{"compound": "Li2NbSbO6", "space_group": "C2", "method": "r2SCAN, of the electrons alone, at long wavelengths", "refractive index": 1.948, "birefringence": 0.399}
{"compound": "rhombohedral GaGeS", "space_group": "R-3m, no. 166", "method": "r2SCAN+D4", "density [g/cm³]": 4.35, "energy above competing phases [meV/atom]": 49}
{"compound": "tetragonal thallium rhenium oxide (TlReO4)", "space_group": "P-4, no. 81", "method": "r²SCAN", "remark": "without LO-TO splitting", "highest zone-center phonon frequency [cm⁻¹]": 988}
{"compound": "rutile GeO2", "space_group": "P42/mnm", "method": "HSE", "calculated band gap [eV]": 3.74, "experiment": "band gap 4.68 eV (rutile)"}
{"compound": "orthorhombic holmium copper antimonide (Ho2CuSb4)", "space_group": "Amm2, no. 38", "method": "r2SCAN+rVV10", "remark": "4f moments left out", "net magnetic moment [μB per atom]": 0.00}
{"compound": "orthorhombic calcium gallium oxide (Ca2Ga2O5)", "space_group": "Ima2, no. 46", "method": "r²SCAN", "electronic permittivity": 3.62, "lowest optical vibration [cm⁻¹]": 114, "highest vibration at Γ, with the longitudinal shift [cm⁻¹]": 757, "polar coupling factor 1/ε∞ − 1/ε0": 0.202}
{"compound": "hexagonal zinc indium gallium oxide (Zn2InGaO5)", "space_group": "P63/mmc, no. 194", "method": "HSE", "calculated band gap [eV]": 3.07, "experiment": "band gap 3.23 eV (powder, optical gap)"}
{"compound": "Si2N2IBr", "space_group": "C2", "method": "r2SCAN+rVV10", "formation energy [eV per atom]": -1.01}